First-principles data

NaZnB2O4F (P21) was studied in HSE06 hybrid DFT, where its theoretical direct band gap equals 5.87 eV.
K2NaIF2 (P4/mmm) was studied in HSE06 hybrid DFT, where its theoretical direct band gap equals 5.39 eV.
Within r²SCANh, CsTaN2 (I-42d) is found to have a theoretical direct band gap of 3.27 eV, a density of 6.70 g/cm3 and an energy above the convex hull of competing phases of -248 meV/atom. In the lab, CsTaN2 (Fd-3m) shows a band gap of 2.2 eV (powder, diffuse reflectance).
Within HSE06 hybrid DFT, KMgInSb2 (P3m1) is found to have a theoretical direct band gap of 0.23 eV.
ZnNi3CoO4(PO4) (Cm) was studied in r2SCAN meta-GGA, where its theoretical direct band gap equals 0.15 eV.
rubidium tetrachloroferrate(III) (I-42m) was studied in r²SCAN+U, where its theoretical direct band gap equals 2.79 eV.
Within r²SCAN+U, Rb5Co2F12 (P4/m) is found to have a theoretical direct band gap of 0.68 eV.
Within HSE06 hybrid DFT, Na2Al3Ti2O9 (Cm) is found to have a theoretical direct band gap of 2.04 eV.
Within HSE06 hybrid DFT, ordered LaW0.5Mo0.5N3 (R3) is found to have a theoretical direct band gap of 2.22 eV.
Within HSE06 hybrid DFT, monoclinic GaTe (C2/m) is found to have a theoretical direct band gap of 1.74 eV. Measurements on GaTe (C2/m) find a band gap of 1.66 eV (298 K).
Cs3SbS2F4 (C2) was studied in r2SCAN meta-GGA, where its theoretical direct band gap equals 2.49 eV.
LiLaP2 (P21/m) was studied in HSE06 hybrid DFT, where its theoretical direct band gap equals 1.02 eV.
Within HSE06 hybrid DFT, TlI7 (P21/m) is found to have a theoretical direct band gap of 1.75 eV.
Within r2SCAN meta-GGA, chromium mononitride (R-3m) is found to have a theoretical direct band gap of 0.66 eV.
Ti7F27 (C2) was studied in r²SCANh, where its theoretical direct band gap equals 1.87 eV and its density equals 2.08 g/cm3.
Pa2C2Te (P-3m1) was studied in r2SCAN meta-GGA, where its theoretical direct band gap equals 0.52 eV.
AgCuAl2Te4 (I-4) was studied in HSE06 hybrid DFT, where its theoretical direct band gap equals 2.13 eV.
Within r²SCAN+D4, arsenic pentachloride (Pmmn) is found to have a theoretical direct band gap of 1.74 eV.
Within HSEsol, Cd3In2S6 (R3) is found to have a theoretical direct band gap of 2.22 eV, a density of 4.49 g/cm3 and an energy above the convex hull of competing phases of 48 meV/atom.
Within r²SCAN+rVV10, Ra3(O2)F4 (Immm) is found to have a theoretical direct band gap of 1.82 eV.
Within HSE06 hybrid DFT, mercurous tungstate (C2/c) is found to have a theoretical direct band gap of 2.78 eV.
Within HSE06 hybrid DFT, CsK2RhF6 (R3m) is found to have a theoretical direct band gap of 4.67 eV.
Within HSE06 hybrid DFT, Sc3C2Cl (P63/mmc) is found to have a theoretical direct band gap of 1.29 eV.
Within HSE06 hybrid DFT, simmonsite Na2LiAlF6 is found to have a theoretical direct band gap of 10.09 eV.
Within HSE06 hybrid DFT, CsKBiAs (P212121) is found to have a theoretical direct band gap of 0.78 eV.
Within HSE06 hybrid DFT, seleninyl bromide (P-1) is found to have a theoretical direct band gap of 3.20 eV.
LiTeO2Br (P21/m) was studied in HSE06 hybrid DFT, where its theoretical direct band gap equals 3.88 eV.
ErZnF5 (P21/m) was studied in HSE06 hybrid DFT (remark: 4f levels left out), where its theoretical direct band gap equals 7.26 eV.
Within r²SCAN+U, Li3Co4O7 (Cm) is found to have a theoretical direct band gap of 2.01 eV.
zinc-blende ZnTe was studied in HSE06 hybrid DFT, where its theoretical direct band gap equals 2.23 eV. In experiments on ZnTe (F-43m), the band gap is 2.26 eV.
cesium fluoroborate (P4/nmm) was studied in DFT (PBE), where its theoretical direct band gap equals 7.43 eV.
Within HSE06 hybrid DFT, KIn3Br4 (Pm-3m) is found to have a theoretical direct band gap of 1.56 eV.